DFT results

- Mn2AsTe (space group I4/mmm): r2SCAN meta-GGA volume per atom 27 A^3/atom
- TiCoRhIn (space group No. 216): r2SCAN meta-GGA volume per atom 15 A^3/atom
- MnCo (space group No. 74): r2SCAN meta-GGA volume per atom 12 A^3/atom
- Ti3WN6 (space group No. 193): r2SCAN meta-GGA volume per atom 11 A^3/atom
- BaZnSbTe4 (space group No. 12): r2SCAN meta-GGA volume per atom 38 A^3/atom
- Nb3GaGe (space group No. 26): r2SCAN meta-GGA volume per atom 17 A^3/atom
- Rb2AgNbS4 (space group No. 70): HSEsol volume per atom 29 A^3/atom; vs expt.: volume = 29.60 Å³/atom (diffraction)
- RuVO5 (space group No. 85): r²SCAN+rVV10 volume per atom 12 A^3/atom
- Sc2Fe3Co (space group No. 194): r2SCAN meta-GGA volume per atom 15 A^3/atom
- CaMoO3 (space group Pbcm): vdW-DF3-opt2 volume per atom 12 A^3/atom; vs expt.: CaMoO3 (Pnma): volume = 11.84 Å³/atom (diffraction)
- MgCr(CO3)2 (space group No. 14): r²SCAN+U+rVV10 volume per atom 10 A^3/atom
- GdIrO3 (space group No. 62): r2SCAN meta-GGA volume per atom 12 A^3/atom
- Sc2Mn3Co (space group No. 63): r2SCAN meta-GGA volume per atom 16 A^3/atom
- V4Pd5Cu (space group No. 83): DFT (PBEsol) volume per atom 14 A^3/atom
- Er3Co4Ga4 (space group No. 217): r2SCAN meta-GGA volume per atom 17 A^3/atom
- PbAuInO5 (space group No. 116): r²SCAN+rVV10 volume per atom 12 A^3/atom